DFT results

Compound; Symmetry; Case; Theory; Remark; Result; expt.
tetragonal Sn2SSe; #123; keeping the Pb2SSe lattice; LDA; -; elastic stiffness constant C44 19.78 GPa; -
hexagonal NbMoN2; #187; -; PET-OMAD-S (machine-learned potential); -; elastic stiffness constant C44 156.3 GPa; -
rhombohedral Co3IrSi4; #146; -; GFN1-xTB (tight binding); -; "elastic stiffness constant C44 66.05 GPa; Poisson's ratio (Hill) 0.339; polycrystalline longitudinal elastic wave velocity vl 5.594 km s⁻¹; S-wave velocity of the polycrystalline material 2.763 km s⁻¹; Debye characteristic temperature from elastic data 399.4 K"; -
Sr2AgCrO4; P4/mmm; -; PET-OMat-S (machine-learned potential); not the ground state; elastic stiffness constant C44 28.47 GPa; -
Fe9Pt2Pd; P4/mmm; -; EAM (force field); -; "elastic stiffness constant C44 85.60 GPa; Poisson's ratio (Hill) 0.398; polycrystalline longitudinal elastic wave velocity vl 4.134 km s⁻¹; S-wave velocity of the polycrystalline material 1.704 km s⁻¹; Debye characteristic temperature from elastic data 249.6 K"; -
alpha-quartz SiO2; P3221; -; rigid-ion Morse (force field); -; "elastic stiffness constant C44 49.41 GPa; Poisson's ratio (Hill) 0.105; polycrystalline longitudinal elastic wave velocity vl 5.933 km s⁻¹; S-wave velocity of the polycrystalline material 3.940 km s⁻¹; Debye characteristic temperature from elastic data 550.3 K"; C44 = 57.9 GPa (α-quartz, 298 K, constant electric field), Poisson's ratio = 0.084 (alpha quartz), longitudinal speed of sound = 5900 m/s (quartz), transverse speed of sound = 4.09 km/s (295 K, Voigt-Reuss-Hill average of measured elastic constants), Debye temperature = 574 K (low quartz, from elastic constants, from averaged shear and compressional velocities)
MgGeO3; R32; -; MACE-MPA-0 (machine-learned potential); -; "elastic stiffness constant C44 90.81 GPa; Poisson's ratio (Hill) 0.264; polycrystalline longitudinal elastic wave velocity vl 7.746 km s⁻¹; S-wave velocity of the polycrystalline material 4.389 km s⁻¹; Debye characteristic temperature from elastic data 674.0 K"; MgGeO3 (ilmenite structure, R-3): longitudinal speed of sound = 7.97 km/s (polycrystal), transverse speed of sound = 4.21 km/s (polycrystal)
trigonal InB2AlN4; #156; -; PET-OMAD-S (machine-learned potential); -; elastic stiffness constant C44 102.0 GPa; -
tetragonal MoCoAl2; #123; -; MACE-MPA-0 (machine-learned potential); -; "elastic stiffness constant C44 102.0 GPa; Poisson's ratio (Hill) 0.326; polycrystalline longitudinal elastic wave velocity vl 6.337 km s⁻¹; S-wave velocity of the polycrystalline material 3.223 km s⁻¹; Debye characteristic temperature from elastic data 454.0 K"; -
hexagonal Au2HgInSn; #187; -; MACE-MPA-0 (machine-learned potential); -; elastic stiffness constant C44 10.38 GPa; -
tetragonal Y2AuO4; #139; -; SevenNet-l3i5 (machine-learned potential); -; elastic stiffness constant C44 4.39 GPa; -
tetragonal MoFeB2; #109; -; SevenNet-0 (machine-learned potential); -; elastic stiffness constant C44 58.06 GPa; -
Zr2GeSiS2; P-4m2; -; BLYP; doubtful; "elastic stiffness constant C44 66.55 GPa; Poisson's ratio (Hill) 0.228; polycrystalline longitudinal elastic wave velocity vl 6.224 km s⁻¹; S-wave velocity of the polycrystalline material 3.695 km s⁻¹; Debye characteristic temperature from elastic data 460.2 K"; -
trigonal Sn2Ge3Pb3; #156; -; MACE-MPA-0 (machine-learned potential); -; "elastic stiffness constant C44 3.90 GPa; Poisson's ratio (Hill) 0.422; polycrystalline longitudinal elastic wave velocity vl 2.394 km s⁻¹; S-wave velocity of the polycrystalline material 0.880 km s⁻¹; Debye characteristic temperature from elastic data 92.49 K"; -
rock-salt HfN; #225; -; revPBE; -; "elastic stiffness constant C44 113.5 GPa; Poisson's ratio (Hill) 0.259; polycrystalline longitudinal elastic wave velocity vl 5.841 km s⁻¹; S-wave velocity of the polycrystalline material 3.332 km s⁻¹; Debye characteristic temperature from elastic data 483.6 K"; C44 = 150 GPa (295 K, neutron scattering), Poisson's ratio = 0.25 (cubic), Debye temperature = 291 K (NaCl type, 298 K, diffraction, X-ray Debye-Waller factors)
cubic Ta3Nb; #225; -; PBEsol; -; "elastic stiffness constant C44 63.07 GPa; Poisson's ratio (Hill) 0.362; polycrystalline longitudinal elastic wave velocity vl 4.369 km s⁻¹; S-wave velocity of the polycrystalline material 2.029 km s⁻¹; Debye characteristic temperature from elastic data 261.5 K"; Nb0.25Ta0.75 (alloy, Im-3m): Debye temperature = 260 K
trigonal BaSr2Mn3O9; #164; -; PET-OMat-S (machine-learned potential); not the ground state; "elastic stiffness constant C44 74.62 GPa; Poisson's ratio (Hill) 0.210; polycrystalline longitudinal elastic wave velocity vl 6.254 km s⁻¹; S-wave velocity of the polycrystalline material 3.788 km s⁻¹; Debye characteristic temperature from elastic data 543.0 K"; -
hexagonal Y3NTe3; #189; -; PET-OMat-S (machine-learned potential); -; elastic stiffness constant C44 13.01 GPa; -
cubic Ti; #225; -; PBE; -; elastic stiffness constant C44 58.99 GPa; -
hexagonal Cs3NbAl2Si3; #189; -; PET-OMat-S (machine-learned potential); -; elastic stiffness constant C44 9.22 GPa; -
TlGaP2; R3m; -; MACE-MPA-0 (machine-learned potential); -; "elastic stiffness constant C44 20.54 GPa; Poisson's ratio (Hill) 0.336; polycrystalline longitudinal elastic wave velocity vl 4.120 km s⁻¹; S-wave velocity of the polycrystalline material 2.048 km s⁻¹; Debye characteristic temperature from elastic data 236.7 K"; -
Ge3Si3N8; R-3m; -; PET-OMAD-S (machine-learned potential); -; "elastic stiffness constant C44 187.7 GPa; Poisson's ratio (Hill) 0.193; hardness (Vickers, empirical estimate) 31.30 GPa; polycrystalline longitudinal elastic wave velocity vl 10.03 km s⁻¹; S-wave velocity of the polycrystalline material 6.186 km s⁻¹; Debye characteristic temperature from elastic data 974.3 K"; -
tetragonal KYTi2O6; #123; -; MACE-MPA-0 (machine-learned potential); -; "elastic stiffness constant C44 89.01 GPa; Poisson's ratio (Hill) 0.273; polycrystalline longitudinal elastic wave velocity vl 8.351 km s⁻¹; S-wave velocity of the polycrystalline material 4.670 km s⁻¹; Debye characteristic temperature from elastic data 679.0 K"; -
rhombohedral InGa4N4Sb; #160; -; MACE-MPA-0 (machine-learned potential); -; "elastic stiffness constant C44 0.74 GPa; Poisson's ratio (Hill) 0.359"; -
tetragonal MgHg4S5; #82; -; PET-MAD-S 1.6 (machine-learned potential); -; "elastic stiffness constant C44 20.94 GPa; Poisson's ratio (Hill) 0.387; polycrystalline longitudinal elastic wave velocity vl 3.351 km s⁻¹; S-wave velocity of the polycrystalline material 1.438 km s⁻¹; Debye characteristic temperature from elastic data 164.5 K"; -
rhombohedral Mg2Zn5O7; #160; -; MACE-MPA-0+D3(BJ) (machine-learned potential); -; "elastic stiffness constant C44 35.89 GPa; Poisson's ratio (Hill) 0.358; polycrystalline longitudinal elastic wave velocity vl 6.311 km s⁻¹; S-wave velocity of the polycrystalline material 2.964 km s⁻¹; Debye characteristic temperature from elastic data 432.8 K"; -
trigonal YScGaN3; #156; -; MACE-MPA-0 (machine-learned potential); -; "elastic stiffness constant C44 74.55 GPa; Poisson's ratio (Hill) 0.303; polycrystalline longitudinal elastic wave velocity vl 6.930 km s⁻¹; S-wave velocity of the polycrystalline material 3.684 km s⁻¹; Debye characteristic temperature from elastic data 536.9 K"; -
Mn2SnTiO6; R3; -; SevenNet-0 (machine-learned potential); -; "elastic stiffness constant C44 35.35 GPa; Poisson's ratio (Hill) 0.357; polycrystalline longitudinal elastic wave velocity vl 6.182 km s⁻¹; S-wave velocity of the polycrystalline material 2.914 km s⁻¹; Debye characteristic temperature from elastic data 427.3 K"; -
trigonal Ca6Bi3Br2Cl; #157; -; PET-OMAD-S (machine-learned potential); -; "elastic stiffness constant C44 2.93 GPa; Poisson's ratio (Hill) 0.382; polycrystalline longitudinal elastic wave velocity vl 2.914 km s⁻¹; S-wave velocity of the polycrystalline material 1.276 km s⁻¹; Debye characteristic temperature from elastic data 130.7 K"; -
trigonal Ge11Sn; #156; -; PBE; -; elastic stiffness constant C44 33.30 GPa; -
trigonal Pt2CuAl2; #156; -; MACE-MPA-0 (machine-learned potential); -; "elastic stiffness constant C44 33.91 GPa; Poisson's ratio (Hill) 0.367; polycrystalline longitudinal elastic wave velocity vl 4.390 km s⁻¹; S-wave velocity of the polycrystalline material 2.013 km s⁻¹; Debye characteristic temperature from elastic data 267.7 K"; -
beta-MoSi2; #180; -; PBE; -; "elastic stiffness constant C44 142.2 GPa; Poisson's ratio (Hill) 0.209; polycrystalline longitudinal elastic wave velocity vl 8.091 km s⁻¹; S-wave velocity of the polycrystalline material 4.909 km s⁻¹; Debye characteristic temperature from elastic data 677.8 K"; MoSi2 (I4/mmm): Poisson's ratio = 0.15 (single crystal, ultrasonic pulse echo at room temperature), Debye temperature = 759 K (single crystal, from elastic constants, from pulse-echo elastic constants at room temperature)